monoclinic YScCu₂Te₄ (P2/m), Cd substituting for Y, 1 out of 4; HSE06 hybrid DFT; calculated widest gap near the Fermi level: 0.713 eV; calculated gap between filled and empty levels: 0.000 eV
cubic SnPo (1 1 0) (F-43m), 7.6 Å thick film; DFT (PBEsol); surface energy: 0.15 J/m²
rhombohedral RhCo₂Al₄ (10-11) (R-3m), 10.4 Å thick film; HSE12 (remark: doubtful: it includes the strain energy of another functional's geometry); surface energy: 0.68 J/m²
chalcopyrite zinc germanium diphosphide (I-42d), Co substituting for Ge, 1 out of 8; DFT-LDA (remark: doubtful: the moment doesn't fit the electron count, so bands are partly filled on this k-mesh); calculated widest gap near the Fermi level: 0.259 eV; calculated gap between filled and empty levels: 0.000 eV [experiment: undoped ZnGeP2 (I-42d): band gap 2.0 eV (single crystal, absorption edge and electroreflectance)]
tetragonal MgLaRhGe₂ (1 0 0) (I-4m2), 10.4 Å thick film; r2SCAN+SOC; work function: 3.63 eV
monoclinic Sr₂ZnNAs (0 1 0) (P2₁/m), 6.0 Å thick film; HSE06 hybrid DFT; surface energy: 0.96 J/m²
monoclinic Ca₂PtAu (0 1 0) (P2₁/m), 6.6 Å thick film; HSE06 hybrid DFT; calculated band gap: 0.00 eV
Nb5S2 (I4/mmm), (110) surface, 7.1 Å film; MACE-MPA-0 (machine-learned potential); surface energy: 1.44 J/m²
orthorhombic Zr₃N₂ (Immm); AM05; density of states within about 0.4 eV of the Fermi level: 0.432 states/eV per atom
BaSr3O4 (Pm-3m), As substituting for O (next to 6 Sr), 1 in 16; r2SCAN+D4; substitution energy: 6.10 eV
tetragonal Mg₄AgCu (1 0 0) (I422), 6.5 Å thick film; r2SCAN meta-GGA; mean distance to the nearest neighbour: 2.680 Å; distance between the film's outermost nuclei: 5.020 Å; shortest distance between two atoms: 2.660 Å
orthorhombic Ga₂Al₃As₄Sb (Imm2); DFT-LDA (remark: doubtful: it includes the strain energy of another functional's geometry); formation energy: -0.36 eV per atom
WMo9Ge6 (C2), Pb substituting for Mo (6-fold site), 1 in 18; HSEsol; density of states within about 0.4 eV of the Fermi level: 0.532 states/eV per atom
TaNb3O10 (P1), neutral Ta-on-Nb antisite (site 3 of 3), 28-atom cell; WC; calculated widest gap near the Fermi level: 2.219 eV; calculated gap between filled and empty levels: 2.219 eV
triclinic CuAl₇ (P1), neutral vacant Cu site, 32-atom supercell; DFT (PBEsol); density of states within about 0.4 eV of the Fermi level: 0.370 states/eV per atom
cubic PbTe₂ (Pa-3); r2SCAN meta-GGA; lattice constant a: 7.744 Å
orthorhombic SnGe₂Si₅ (Pmm2), neutral vacant Ge site (site 1 of 2), 32-atom cell, chemical potentials of the pure elements; r2SCAN meta-GGA; formation energy: 2.13 eV
L12 MnPd₃ (1 1 1) (Pm-3m), 11.1 Å thick film; HSE06 hybrid DFT (remark: doubtful); density of states within about 0.2 eV of the Fermi level: 0.408 states/eV per atom
In4As3Sb (Pmm2), S substituting for As (site 2 of 2), 1 in 12; PET-OMAD-S+D3(BJ) (machine-learned potential); substitution energy: -0.78 eV
LaCuO3 (Ama2), Hf substituting for La, 1 in 6; DFT (PBEsol); net spin moment of the cell: 1 μB; largest spin moment on one atom: 0.168 μB
trigonal InSnBi (11-20) (P3m1), 3.4 Å thick film; HSE06 hybrid DFT; calculated band gap: 0.00 eV
monoclinic Ga₂Se₂Te (Cc); MS0; calculated widest gap near the Fermi level: 1.568 eV; calculated gap between filled and empty levels: 1.568 eV
BaPdS2, (110) film, about 11 Å thick, with Ca for the outermost Ba; HSEsol; calculated smallest direct gap: 1.616 eV
trigonal Ta₂Nb₂CN (11-20) (P3m1), 9.3 Å thick film; HISS; work function: 3.40 eV
orthorhombic Cu₃SbS₄ (Pmn2₁), Bi substituting for Cu (site 1 of 2), 1 out of 12; r2SCAN+rVV10; density of states within about 0.4 eV of the Fermi level: 0.226 states/eV per atom
rhombohedral Zr₄NbNi₅Sn₅ (R3m), Cd substituting for Sn (site 5 of 5), 1 out of 15; r2SCAN meta-GGA; density of states within about 0.4 eV of the Fermi level: 0.244 states/eV per atom
monoclinic Ta₇Mo (C2/m); rev-vdW-DF2; density of states within about 0.4 eV of the Fermi level: 1.200 states/eV per atom
tetragonal NbAu₄ (0 0 1) (I4/mmm), 10.2 Å thick film; r2SCAN meta-GGA; work function: 5.04 eV
monoclinic Si₆GeSn₅ (Cm), neutral vacant Si site (site 4 of 6), 36-atom supercell; HSE06 hybrid DFT; density of states within about 0.4 eV of the Fermi level: 0.146 states/eV per atom
WZ aluminium arsenide; r2SCAN meta-GGA; lattice constant a: 4.004 Å; lattice constant c: 6.587 Å
tetragonal BaAu₂InSn (I-4m2); r2SCAN meta-GGA; lattice constant a: 4.681 Å; lattice constant c: 12.00 Å; density: 9.659 g/cm³; mean distance to the nearest neighbour: 2.975 Å; shortest distance between two atoms: 2.806 Å
laurionite-type BaHOI, Ca substituting for Ba, 1 out of 8; HSE06 hybrid DFT (remark: doubtful: it includes the strain energy of another functional's geometry); substitution energy: 0.46 eV